{"compound": "orthorhombic silver indium telluride", "space_group": "Pna2_1, orthorhombic", "method": "PBEsol", "atomic volume [Å3/atom]": 33.0, "measured": "AgInTe2 (I-42d): volume 33.02 Å³/atom (diffraction)"}
{"compound": "triclinic Al4GaN3As2", "space_group": "P1, triclinic", "method": "PET-OMat-S+D3(BJ) (machine-learned potential)", "atomic volume [Å3/atom]": 14.5}